DFT results

## hexagonal Sc3GaO [P63/mmc]
r2SCAN meta-GGA results
lattice parameter a: 6.124 Å
unit cell dimension c: 5.102 Å

## tetragonal ZrTaC2(100) surface [P4/nmm], 9.6 Å film
HSE06 hybrid DFT results
remark: doubtful: it includes the strain energy of another functional's geometry
surface energy: 3.47 J m-2

## CuP2BiSe6 [R-3], sheet, 1 layer
rev-vdW-DF2 results
mh* (harmonic average over directions): 0.912 m₀

## hexagonal MgRh6Si4 [P-6m2], substitutional germanium on the silicon site (9-fold site), 1 in 12
HSE06 hybrid DFT results
mean density of states in a window of roughly ±0.4 eV centred on EF: 0.268 states/eV per atom

## rhombohedral Mg4Ag3Ge(11-20) surface [R-3m], 11.6 Å film
SevenNet-l3i5 (machine-learned potential) results
surface energy: 0.58 J m-2

## hexagonal Ta3VN4 [P-6m2], neutral vanadium monovacancy, 32-atom cell
r2SCAN meta-GGA results
average nearest-neighbor outward relaxation at the defect site: 0.105 Å
largest host-atom relaxation distance: 0.140 Å

## NaCl-type plutonium antimonide
r2SCAN meta-GGA results
mean density of states in a window of roughly ±0.2 eV centred on EF: 2.570 states/eV per atom
avg. Fermi velocity vF: 1.070 10⁵ m/s
near-EF spin polarization: 96.43 %
maximum spin magnetic moment on a single atom: 4.981 μ_B
lab value: ordered moment = 0.75 μB (for Pu, at a low temperature, by neutron diffraction, on a single crystal)

## monoclinic MnCoPt2Ni2(001) surface [P2/m], 19.0 Å film
DFT (PBEsol) results
mean density of states in a window of roughly ±0.2 eV centred on EF: 1.141 states/eV per atom
near-EF spin polarization: -4.95 %
maximum spin magnetic moment on a single atom: 3.295 μ_B